When CdCs2SnTe4 in Fddd is calculated with r2SCAN+rVV10, the volume is 42.1 Å³/atom.

We ran r2SCAN meta-GGA on CuMg4Pd3 in Im-3m and found that its volume is 15.7 Å³/atom.

When PtRhSi in F-43m is calculated with r2SCAN meta-GGA, the volume is 14.8 Å³/atom.

Experimentally, Cs4O4Sn (P21/c) has a volume of 25.88 Å³/atom (diffraction). We ran r2SCAN meta-GGA on Cs4O4Sn in P-43n and found that its volume is 25.2 Å³/atom.

When Ba7O12Ru2 in P21212 is calculated with r2SCAN meta-GGA, the volume is 17.6 Å³/atom.

We ran r2SCAN meta-GGA on B2Mg2O12TeZr2 in R3 and found that its volume is 10.7 Å³/atom.

We ran r2SCAN meta-GGA on O9Ti3Y2 in Pnma and found that its volume is 11.7 Å³/atom.

We ran r2SCAN+rVV10 on SbScSe3 in Pnma and found that its volume is 26.7 Å³/atom.

Experimentally, CuLaO2 (R-3m) has a volume of 18.10 Å³/atom (diffraction). When CuLaO2 in P63/mmc is calculated with r2SCAN meta-GGA, the volume is 18.1 Å³/atom.

We ran r2SCAN meta-GGA on ScCuAl4 in I4/mmm and found that its volume is 15.7 Å³/atom.

When AsCuNb2S2 in P-3m1 is calculated with r2SCAN meta-GGA, the volume is 18.0 Å³/atom.

Experimentally, RbGeI3 (Pm-3m) has a volume of 43.07 Å³/atom (diffraction). When RbGeI3 in R3m is calculated with r2SCAN+rVV10, the volume is 67.5 Å³/atom.

When B12Na in Fm-3m is calculated with r2SCAN meta-GGA, the volume is 8.0 Å³/atom.

We ran HSE06 hybrid DFT on Ge2HgO7Si2 in P-1 and found that its volume is 17.4 Å³/atom.

We ran r2SCAN meta-GGA on CrMg7N12Sn4 in Pmn21 and found that its volume is 13.2 Å³/atom.

When pyrochlore Hf2O7Sm2 is calculated with r2SCAN meta-GGA, the volume is 13.5 Å³/atom.

We ran r2SCAN+U on Be4Cu2O5 in C2 and found that its volume is 8.2 Å³/atom.

When BiMnCrO5 in Pbam is calculated with r2SCAN+U, the volume is 11.6 Å³/atom.

We ran r2SCAN meta-GGA on BO4V in P-43n and found that its volume is 17.6 Å³/atom.

When F12Sb2Sn in Pa-3 is calculated with HSE06+D3, the volume is 14.8 Å³/atom.

When WRe2C2 in P63/mmc is calculated with r2SCAN meta-GGA, the volume is 11.1 Å³/atom.

When B2Fe3Ni3 in P21 is calculated with r2SCAN meta-GGA, the volume is 9.6 Å³/atom.

We ran r2SCAN meta-GGA on Bi2Ti2O7 in I-42d and found that its volume is 12.8 Å³/atom.

We ran r2SCAN+rVV10 on SiAs4S8 in I-4 and found that its volume is 26.1 Å³/atom.

We ran r2SCAN meta-GGA on Sc3ZrRh4AsTe3 in P-43m and found that its volume is 20.1 Å³/atom.

When AsCdSb in I212121 is calculated with r2SCAN meta-GGA, the volume is 28.4 Å³/atom.

When Si3C2N6 in R-3c is calculated with HSE06 hybrid DFT, the volume is 8.8 Å³/atom.

In experiments on Cu2Se4SnZn (I-42m), the volume is 22.93 Å³/atom (diffraction). We ran HSE06 hybrid DFT on Cu2Se4SnZn in I-42m and found that its volume is 23.4 Å³/atom.

We ran r2SCAN+rVV10 on NbS2 in P63/mmc and found that its volume is 19.4 Å³/atom.

We ran HSE06 hybrid DFT on SnGe3B12 in Ima2 and found that its volume is 11.0 Å³/atom.

When La6YCd in P-62c is calculated with r2SCAN meta-GGA, the volume is 34.4 Å³/atom.

When Nb2O3Re in P4/mmm is calculated with r2SCAN meta-GGA, the volume is 12.1 Å³/atom.